SbAs3Te6 (P21/m); PET-MAD-S 1.6 (machine-learned potential); Voigt–Reuss–Hill shear modulus 7.58 GPa; Hill Young's modulus E_H 19.30 GPa; Poisson's ratio (Hill) 0.272; aggregate compressional wave velocity V_P 2.082 km/s; speed of sound (shear waves, polycrystal) 1.164 km/s; Θ_D (elastic) 120.3 K
MnRu3Al2 (P4/mmm); r2SCAN meta-GGA (remark: not the ground state); electronic density of states near the Fermi level (within about 0.2 eV) 0.508 states/eV per atom; spin polarization near E_F 29.82 %; maximum local spin moment 3.208 μB
ZnSiBiSb (I212121); HSE06 hybrid DFT; heat of formation 0.07 eV atom⁻¹
CdInGaGeN4 (I-4), -3% strain along the [100] axis, no transverse cell relaxation; SOGGA11-X; calculated band gap 3.77 eV
Mg4Hf4Cu3AgIn4 (P-43m); PET-MAD-S 1.6 (machine-learned potential); bulk modulus K 88 GPa
tantalum phosphide (I4_1md), uniaxial strain ε = -0.8% along [110]; PET-OMAD-S (machine-learned potential); cell volume per atom 15.4 Å³ per atom
sodium chromate (R-3), -0.5% biaxial strain parallel to (0001); r2SCAN meta-GGA; cell volume per atom 14.8 Å³ per atom [measured: unstrained Na2CrO4 (Cmcm): volume = 13.84 Å³/atom (diffraction)]
AgCdSbS4 (I-4); GGA-PBEsol (remark: without LO-TO splitting); ω_max(Γ) 361 cm-1
AgCdCO3H (P-6m2); GGA-PBEsol; electron effective mass m* 0.36 m_0
Ni2SiSe4 (Fd-3m); r2SCAN meta-GGA; electronic density of states near the Fermi level (within about 0.4 eV) 0.635 states/eV per atom
W2Cu5Pt7Pd2 (I-42m); GGA-PBEsol; cell volume per atom 13.9 Å³ per atom
CoCu2Al3 (P-3m1); HSE06 hybrid DFT; electronic density of states near the Fermi level (within about 0.2 eV) 0.195 states/eV per atom
Sn2H2Cl4 (P2_1/c), at 0.5 gigapascals; r2SCAN+rVV10; largest H–ligand distance in the first coordination shell 1.697 Å; volumetric change -4.381 %
TiCoCu (I4mm); LDA (VWN); electronic density of states near the Fermi level (within about 0.2 eV) 0.821 states/eV per atom; average electron speed at the Fermi level 2.033 10⁵ m/s; maximum local spin moment 0.000 μB
CoGeO3 (Cmcm); HSE06 hybrid DFT (remark: not the ground state); maximum local spin moment 2.722 μB [measured: CoGeO3 (C2/c): ordered moment = 2.86 μB (single crystal, for Co, 3 K, single-crystal neutron diffraction)]
CH6N3O4Re (P-1); rVV10; median optical excitation energy 7.307 eV
Sc2AuIn (P4/mmm); GGA-PBEsol; bulk modulus K 90 GPa
Sr2S3 (P-1); AM05; cell volume per atom 25.7 Å³ per atom
MgAl2Ga (I-4m2); r2SCAN meta-GGA; electronic density of states near the Fermi level (within about 0.2 eV) 0.329 states/eV per atom; average electron speed at the Fermi level 13.12 10⁵ m/s
rutile molybdenum dioxide; TM; net spin moment 0.67 μB/atom
Mn7Pd9 (I4/mmm); GGA-PBEsol; heat of formation -0.24 eV atom⁻¹
Cd4Ag4Bi3Sb (I4mm); GGA-PBEsol; cell volume per atom 23.2 Å³ per atom
TaMoCo5Ni (P4/mmm); PET-OMat-S (machine-learned potential); bulk modulus K 227 GPa
L12 ScGa3; GGA-PBEsol; electronic density of states near the Fermi level (within about 0.4 eV) 0.382 states/eV per atom; maximum zone-centre phonon frequency ω_max of the modelled cell 263.3 cm-1